Calculated properties

| formula | space group | measured | theory | result |
|---|---|---|---|---|
| K7Ba4Bi5 | I-4 | - | DFT (r2SCAN) | magnetic moment per atom 0.00 μ_B/atom |
| AcCrReO₆ | F-43m | - | DFT (r2SCAN) | cell volume per atom 12.8 Å3/atom |
| LuVOs2 | Pm-3m | - | DFT (r2SCAN) | cell volume per atom 15.8 Å3/atom |
| ErFe₃(BO₃)₄ | R32 | - | DFT (PBE) | theoretical density 4.65 g/cm^3; signed distance to the hull of all other phases (positive above) 61 meV atom⁻¹ |
| Hf₃Ga₁₁ | P4/mmm | - | DFT (PBE) | theoretical density 8.69 g/cm^3; cohesive energy 3.74 eV per atom; density of states at the Fermi level 0.36 per eV per atom |
| Lu₂NbO₅(OH) | Cc | - | G₀W₀@r²SCAN | smallest direct energy gap from single-shot GW with r²SCAN orbitals and eigenvalues 5.45 eV; lowest direct bandgap relative to the fundamental bandgap (one-shot GW from r2SCAN) 0.15 eV |
| MgSnN2 | I-42d | MgSnN2 (alloy, Fm-3m): band gap 2.3 eV | hybrid DFT (HSE06) | computed band gap 2.18 eV |
| NaSbF₆ | Fm-3m | formation enthalpy -2.669 eV/atom (298 K) | DFT (r2SCAN) | formation energy from the elements -2.72 eV per atom |